DFT results

With r2SCAN meta-GGA, we obtain for Ac4Be3O9 (R3) a calculated band gap of 4.5 eV.
Calculations on Cs3LaS6SnTh (P6_322) with HSE06 hybrid DFT yield a calculated band gap of 2.7 eV.
Calculations on Ca3HfP2Se2 (Cmmm) with evGW0 yield a calculated band gap of 0.9 eV.
With r2SCAN meta-GGA, we obtain for AgCd3O4 (Pm-3m) a calculated band gap of 0.0 eV.
With r2SCAN+rVV10, we obtain for Ta4SeS (P4mm) a calculated band gap of 0.0 eV.
With HSE06 hybrid DFT, we obtain for SrZnO2 (Pnma) a calculated band gap of 3.9 eV. Experimentally, SrZnO2 (Pnma) has a band gap of 3.95 eV (nanostructure, optical absorption edge).
With DFT-LDA, we obtain for CuNi3Te8 (P-3m1) a calculated band gap of 0.0 eV.
With r2SCANh, we obtain for BiHf15O48RhTi7 (Cmm2) a calculated band gap of 2.4 eV.
Calculations on Ca3Ga2O12Te2 (I4_1/acd) with HSE06 hybrid DFT yield a calculated band gap of 4.2 eV.
Calculations on Cu2S3Si (C2) with HSE06 hybrid DFT yield a calculated band gap of 1.6 eV. Experimentally, Cu2S3Si (phase not stated) has a band gap of 2.56 eV.
Calculations on In4PtRh3 (Im-3m) with r2SCAN+rVV10 yield a calculated band gap of 0.0 eV.
With HSE06 hybrid DFT, we obtain for B2TeF6 (P31) a calculated band gap of 2.8 eV.
With r2SCAN meta-GGA, we obtain for Hf2TiO6 (Cc) a calculated band gap of 3.6 eV.
With HSE06 hybrid DFT, we obtain for Li2O (lithium oxide) (P4_2/mnm) a calculated band gap of 5.2 eV. In the lab, Li2O (Fm-3m) shows a band gap of 8.0 eV.
Calculations on Hg2Pt3S8 (R-3m) with G0W0 with spin-orbit coupling yield a calculated band gap of 1.2 eV.
With HSE06 hybrid DFT, we obtain for As3Ca2CuGa2 (P-6m2) a calculated band gap of 0.6 eV.